Simulation summary

Calculations on Sc<sub>8</sub>SnGe<sub>3</sub>Se<sub>4</sub> in R-3m, No. 166 with PET-OMAD-S (machine-learned potential) yield a shear modulus (Hill average) of 42.40 GPa, a Young's modulus (Hill average) of 107.2 GPa, an elastic constant C11 of 119.6 GPa, an elastic constant C12 of 41.47 GPa, an elastic constant C13 of 59.00 GPa and an elastic constant C33 of 128.7 GPa. With r2SCAN, we obtain for a film with its surfaces parallel to the (0001) planes of Pt<sub>2</sub>Cu (thickness ≈ 13 Å, Ni substituted for the outermost Pt) a work function of 5.01 eV. Calculations on the (001) surface of PoSe<sub>3</sub> in Im-3m, No. 229 (thickness t = 8.8 Å) with PBEsol yield a surface energy of 0.28 J/m2. With r2SCAN+rVV10, we obtain for a neutral Zn antisite on the Mg site (next to 8 Mg and 4 Zn) in ordered Mg<sub>2.5</sub>Zn<sub>0.5</sub>In in C2/m, No. 12 (supercell of 32 atoms) a density of states within about 0.4 eV of the Fermi level of 0.353 states/eV per atom. Calculations on TiNb<sub>3</sub>Co<sub>4</sub>Cu<sub>2</sub> in Amm2, No. 38 with r2SCAN yield a density of 8.390 g/cm³, a mean distance to the nearest neighbour of 2.445 Å, a lattice constant a of 2.959 Å, a lattice constant b of 9.635 Å, a lattice constant c of 9.572 Å and a mean distance from Ti to its 6 nearest neighbours of 2.481 Å. Calculations on a Rb atom occupying a Ba lattice site (6-fold site) in Ba<sub>2</sub>Ca<sub>2</sub>PBiO in I4mm, No. 107 (1 of 10 replaced) with optB88-vdW (remark: doubtful: it includes the strain energy of another functional's geometry) yield a substitution energy of 1.53 eV. Calculations on a Cd atom occupying a Zn lattice site in In<sub>2</sub>MnZnF<sub>6</sub> in Fm-3m, No. 225 (1 of 4 replaced) with r2SCAN yield a net spin moment of the cell of 20 μB and a largest spin moment on one atom of 4.418 μB. Calculations on a neutral C vacancy (next to 4 Si) in Ge5Si9C2 in Pm (32-atom cell, from the pure elements) with HSE06 (remark: doubtful: it includes the strain energy of another functional's geometry) yield a formation energy of 1.36 eV. With r2SCAN, we obtain for CuCd<sub>2</sub>GaS<sub>4</sub> in Cm, No. 8 a lattice constant a of 14.67 Å, a lattice constant b of 3.923 Å and a lattice constant c of 6.802 Å. Calculations on FeCo3Ni3 in R3m with PBEsol yield a net magnetic moment of 1.30 μB/atom. With PBEsol, we obtain for the (11-20) surface of Hg2Zn3Se3Te2 in R3m (4.2 Å film) a surface energy of 0.19 J/m2. With PBEsol, we obtain for a film with its surfaces parallel to the (0001) planes of MoRu<sub>2</sub> (thickness ≈ 13 Å) a density of states within about 0.2 eV of the Fermi level of 0.990 states/eV per atom. With r2SCAN, we obtain for a neutral Cs vacancy (next to 2 Br, 3 Cl and 1 H) in Cs4HCl2Br in P2/m (32-atom cell) a net spin moment of the cell of 1 μB and a largest spin moment on one atom of 0.357 μB. With DD-r2SCANH, we obtain for ilmenite-type ZnSnO3 in R-3 a calculated widest gap near the Fermi level of 4.355 eV and a calculated gap between filled and empty levels of 4.355 eV. Experiment gives it a band gap of 3.7 eV (powder, optical absorption). Calculations on the (11-20) surface of Mg4IrPdIn2 in P-6m2 (6.9 Å film) with MACE-MPA-0 (machine-learned potential) yield a surface energy of 0.85 J/m2. With PBEsol, we obtain for FeCoPt<sub>4</sub>Ni<sub>2</sub> in I4/mmm, No. 139 a density of states within about 0.2 eV of the Fermi level of 1.168 states/eV per atom, a spin polarisation near the Fermi level of -33.49 %, a shear modulus (Hill average) of 111.4 GPa, a Young's modulus (Hill average) of 290.3 GPa, an elastic constant C11 of 354.9 GPa and an elastic constant C12 of 214.6 GPa. With r2SCAN, we obtain for LiSb<sub>3</sub>O<sub>4</sub>Cl<sub>2</sub> in Amm2, No. 38 a lattice constant a of 5.294 Å, a lattice constant b of 5.305 Å and a lattice constant c of 11.78 Å. Calculations on the (010) surface of Mn<sub>5</sub>FeCo<sub>6</sub> in Cmmm, No. 65 (thickness t = 17.9 Å) with PBEsol yield a surface energy of 2.81 J/m2. Calculations on Ti substituting for Sc (site 1 of 3) in Sc3GaAl4N8 in Cm (1 in 6) with HISS (remark: doubtful) yield a calculated widest gap near the Fermi level of 2.922 eV. With HSE06, we obtain for TiTa<sub>5</sub>NiPt in Pmm2, No. 25 a volume of 16.5 Å³/atom. With vdW-DF2, we obtain for the (10-10) surface of Y3RuAl3Sn2 in P-62m (18.6 Å film) a work function of 3.12 eV. With HSE06, we obtain for the (100) surface of AcOBr in P4/nmm (6.4 Å film) a mean distance to the nearest neighbour of 2.714 Å, a distance between the film's outermost nuclei of 4.423 Å and a shortest distance between two atoms of 2.352 Å. Calculations on a neutral missing Hf atom in Mg<sub>2</sub>Sc<sub>3</sub>Hf in P4/mmm, No. 123 (supercell size: 24 atoms, reference: pure elements) with PBEsol yield a formation energy of 2.67 eV. Calculations on the (100) surface of Cs<sub>2</sub>CuAuI<sub>6</sub> in I4/mmm, No. 139 (thickness t = 16.1 Å) with r2SCAN+D4 yield an electron affinity of 4.89 eV. With HSE06, we obtain for the (10-10) surface of CsBr in P6<sub>3</sub>/mmc, No. 194 (thickness t = 12.9 Å) an electron affinity of 0.69 eV. With PBEsol, we obtain for a neutral Gd antisite on the Cu site in quadruple perovskite GdMn<sub>4</sub>Cu<sub>3</sub>O<sub>12</sub> (supercell of 40 atoms) a mean outward shift of the defect site's first shell of neighbours of 0.213 Å and a largest shift of a host atom of 0.216 Å. With PBEsol, we obtain for a Li atom occupying a Zn lattice site in KZnSb in P-6m2, No. 187 (1 of 8 replaced) a substitution energy of -0.04 eV. Calculations on the (010) surface of ordered InP<sub>0.5</sub>As<sub>0.5</sub> in Cm, No. 8 (thickness t = 4.2 Å) with r2SCAN yield an electron affinity of 3.49 eV. With PBEsol, we obtain for a neutral missing Sb atom in Hf<sub>6</sub>VSb<sub>2</sub> in P31m, No. 157 (supercell of 27 atoms) a density of states within about 0.4 eV of the Fermi level of 0.849 states/eV per atom. Calculations on a Hg atom occupying an Al lattice site (next to 1 Al and 4 Au) in Ba<sub>2</sub>Au<sub>2</sub>Al<sub>6</sub>Si<sub>3</sub> in I4mm, No. 107 (1 of 12 replaced) with HSEsol yield a density of states within about 0.4 eV of the Fermi level of 0.277 states/eV per atom. Calculations on a film with its surfaces parallel to the (11-20) planes of TiVC<sub>2</sub> (film thickness ~7 Å, plane indexed on the ordered lattice, Cr replacing the outermost V atoms) with PBEsol yield a density of states within about 0.2 eV of the Fermi level of 0.427 states/eV per atom, a spin polarisation near the Fermi level of 49.74 % and a largest spin moment on one atom of 1.660 μB. With PBEsol, we obtain for Sc<sub>4</sub>RhPd<sub>2</sub>Ga in R-3m, No. 166 a bulk modulus of 119 GPa.